Simulation summary

According to r²SCAN, BaGaGeH (P3m1) has an E_form of -0.6 eV/atom.
At the r²SCAN level, Cu2LiSn (Pmmn) shows an E_form of -0.1 eV/atom.
At the r²SCAN+rVV10 level, F2HgTa3Ti2 (Cm) shows an E_form of -1.1 eV/atom.
According to r²SCAN+U, CdCl3K (C2/c) (spin-unpolarized) has an E_form of -1.7 eV/atom. As measured, CdCl3K (Pnma) has a formation enthalpy of -844.7 kJ/mol, or -1.751 eV/atom (298 K, quoted from Glushko's handbook).
At the r²SCAN+rVV10 level, LaCuZnAs2 (Cm) shows an E_form of -0.8 eV/atom.
At the PBE level, BO4RbSi (P31c) shows an E_form of -2.4 eV/atom.
At the HSE06 level, Cs3S5ScSi (C2/m) shows an E_form of -1.4 eV/atom.
According to HSE06, BiKLi2 (Fm-3m) has an E_form of -0.5 eV/atom.
At the r²SCAN level, Mn2Fe2Co3Ni (P4/mmm) shows an E_form of -0.3 eV/atom.
According to r²SCAN, CuHfP2Zr (P-3m1) has an E_form of -1.1 eV/atom.
At the r²SCAN level, Hg2NiO6W (P1) shows an E_form of -1.3 eV/atom.
At the r²SCAN level, Au3K2Tl (P63/mmc) shows an E_form of -0.2 eV/atom.
According to HSE06+D3, Bi3LuO4Se2 (Amm2) has an E_form of -1.6 eV/atom.
According to r²SCAN, LaCeNi2P2 (P-3m1) has an E_form of -1.3 eV/atom.
According to r²SCANh, AcO6RbSn2 (P4/mmm) has an E_form of -2.4 eV/atom.
At the r²SCAN level, GeMg5Sb2 (R-3m) shows an E_form of -0.4 eV/atom.
According to r²SCAN+rVV10, Cl3PbRb (R-3) has an E_form of -1.8 eV/atom.
At the PBE level, CrB2 (Fd-3m) shows an E_form of 0.0 eV/atom. Experimentally, CrB2 (hexagonal, P6/mmm) has a formation enthalpy of -125.5 kJ/mol (298 K).
At the r²SCAN level, Sc3AlO6 (R-3) shows an E_form of -3.7 eV/atom.
At the r²SCAN+rVV10 level, Hf3Se8Sn2 (R-3m) shows an E_form of -1.2 eV/atom.
According to r²SCAN+rVV10, I6KOs (R-3) has an E_form of -0.3 eV/atom.
At the r²SCAN level, Ba2CdCu2S4 (P-4m2) shows an E_form of -1.3 eV/atom.
At the r²SCAN level, HfIrSi (Pnma) (spin-unpolarized) shows an E_form of -1.2 eV/atom.
According to r²SCAN+U, F7KTi2 (Amm2) has an E_form of -3.5 eV/atom.
According to r²SCAN, Au2BiCdIn2 (R3m) has an E_form of -0.2 eV/atom.
According to r²SCAN+rVV10, Cl6Fe2Ru (C2/m) has an E_form of -1.0 eV/atom.
According to r²SCAN+rVV10, Ge3La5 (C2/m) has an E_form of -0.8 eV/atom.
According to r²SCAN, Cs2In5Ni3Rb2 (P-3m1) has an E_form of -0.2 eV/atom.
According to r²SCAN, L12 LuPt3 (Pm-3m) (no spin) has an E_form of -1.1 eV/atom.
At the PBE level, Ca4GdMg4 (I4/mmm) shows an E_form of -0.1 eV/atom.
According to r²SCAN, CaFeN2 (Pna21) has an E_form of -0.5 eV/atom.
According to r²SCAN, Sc5NiSi4 (Cmcm) has an E_form of -0.8 eV/atom.